1. Nb2Se5 [Pbam]: MACE-MPA-0 (machine-learned potential) polycrystalline shear modulus in the Voigt-Reuss-Hill approximation 6.74 GPa, isotropic Young's modulus in the Voigt–Reuss–Hill (VRH) scheme 15.44 GPa, VRH Poisson's ratio 0.145, polycrystalline longitudinal sound velocity 1.873 km/s, isotropic aggregate V_S 1.207 km/s, θ_D from the mean sound velocity 127.3 K
2. Au3CuSn4 [Pmma], +3% uniaxial strain along [001], other dimensions held: PBEsol electronic density of states near the Fermi level (within about 0.4 eV) 0.376 states/eV per atom
3. PbSnO2S [I4mm]: PBEsol ΔE_f -0.87 eV per atom
4. NiFe [C2/m], -1.5% biaxial strain in the (100) plane: PET-OMat-S (machine-learned potential) average volume per atom 11.0 Å3/atom; vs expt.: unstrained NiFe (P4/mmm): volume 11.49 Å³/atom (diffraction)
5. Li4BaSe2I2 [P4/mmm]: PBEsol K_0 23 GPa
6. PbBi2TiO6 [R3]: revPBE (remark: doubtful: it includes the strain energy of another functional's geometry) ΔE_f -1.47 eV per atom
7. TiTa2Si6 [C222], -1% uniaxial strain along [010]: PW91 electronic density of states near the Fermi level (within about 0.2 eV) 0.241 states/eV per atom
8. cubic RbCdF3 [Pm-3m]: PBEsol K_0 62 GPa; vs expt.: bulk modulus 61.4 GPa (perovskite (cubic), 298 K, adiabatic, ultrasonic pulse)
9. CaMg2Bi2 [P-3m1]: r2SCAN average volume per atom 30.1 Å3/atom; vs expt.: volume 29.57 Å³/atom (173 K, diffraction)
10. W2SSe3 [P3m1]: LDA average volume per atom 19.0 Å3/atom
11. Bi2RuFeO6 [R3]: PBE electronic density of states near the Fermi level (within about 0.2 eV) 0.729 states/eV per atom, largest on-site spin moment 3.682 μ_B
12. PbCdSTe [Pmm2]: PBEsol min. optical phonon freq. at Γ (imag. as negative) -89.57 cm^-1
13. rock-salt CaSe [Fm-3m]: PBEsol direction-averaged hole mass m_h (harmonic mean) 0.390 mₑ
14. nickel bromide [P-3m1], at 3 GPa: PBE largest on-site spin moment 1.370 μ_B; vs expt.: NiBr2 (R-3m) at ambient pressure: ordered moment 2 μB (for Ni)
15. tin telluride [P63/mmc], started as NiAs type: LDA K_0 45 GPa; vs expt.: SnTe (NaCl type, Fm-3m): bulk modulus 42 GPa (mean cation polyhedral modulus, equals crystal's by symmetry)
16. SrPbF4 [R-3m]: PBE average volume per atom 17.4 Å3/atom
17. PbHgS2 [I4/mcm]: PBE calculated density 8.320 g/cm³, mean nearest-neighbour distance 2.769 angstrom, a 7.317 angstrom, unit-cell edge length c 7.038 angstrom, Hg-site bond length averaged over the 4 nearest neighbours 2.628 angstrom
18. InLiO [P4/mmm], +1.5% biaxial strain in the (001) plane, other dimensions held: PBE min. optical phonon freq. at Γ (imag. as negative) 63.06 cm^-1
19. CoAg [R-3m], at 12 GPa: PBE average volume per atom 13.5 Å3/atom
20. CGeSi14 [P-42m]: PET-OMAD-S (machine-learned potential) average volume per atom 18.7 Å3/atom
21. 4H-silicon carbide [P63mc], +2.4% uniaxial strain along [1-100]: PBE direction-averaged hole mass m_h (harmonic mean) 0.702 mₑ, E_strain 8.441 meV per atom, applied uniaxial stress (σ > 0 for tension) 10.73 GPa; vs expt.: unstrained SiC (4H, P63mc): hole mass 1 m_e (density-of-states)
22. AlGaAs2 [Pmn21]: GW (G0W0@PBE) theoretical electronic band gap 1.67 eV
23. ScIn2GaO6 [R3]: PBE (remark: doubtful) direction-averaged hole mass m_h (harmonic mean) 1.952 mₑ
24. Ni6BSi2 [P-62m], +2.25% shear strain between [1-100] and [11-20]: AM05 electronic density of states near the Fermi level (within about 0.2 eV) 0.445 states/eV per atom
25. cubic lithium bismuthide, +1.2% biaxial strain in the (001) plane: PBE theoretical electronic band gap 0.31 eV; vs expt.: unstrained Li3Bi (Fm-3m): band gap 0.7 eV (thermal gap)
26. Ti2Nb3CN4 [Immm], +2.4% biaxial strain in the (010) plane, other dimensions held: PBEsol mean nearest-neighbour distance 2.163 angstrom, minimum first-shell coordination distance d_min of N 2.163 angstrom, largest N–ligand distance in the first coordination shell 2.247 angstrom
27. molybdenum disulfide, 2D form, +0.5% uniaxial strain along a shortest lattice vector: LDA (remark: without LO-TO splitting) highest phonon wavenumber at q = 0 (without LO–TO splitting) 478 cm^-1
28. Nb3WO8 [C2/m], +0.75% uniaxial strain along [010]: PBEsol a 9.870 angstrom, b lattice parameter 5.683 angstrom, unit-cell edge length c 4.929 angstrom, calculated density 7.095 g/cm³, mean nearest-neighbour distance 1.999 angstrom, minimum first-shell coordination distance d_min of O 1.966 angstrom
29. Co3GeSnS2 [R-3m], -0.5% biaxial strain in the (0001) plane: PBEsol theoretical electronic band gap 0.00 eV
30. D022 VNi3 [I4/mmm], at 3 GPa: PBEsol average volume per atom 10.6 Å3/atom; vs expt.: VNi3 (I4/mmm) at ambient pressure: volume 11.31 Å³/atom (diffraction)
31. Cr2HfZrN4 [Cmmm], -4.5% biaxial strain in the (001) plane: SCAN electronic density of states near the Fermi level (within about 0.2 eV) 0.298 states/eV per atom, spin polarization near E_F -0.71 %, largest on-site spin moment 2.609 μ_B
32. HfTiN [Cmmm], -2.4% uniaxial strain along [010]: PBEsol average volume per atom 13.3 Å3/atom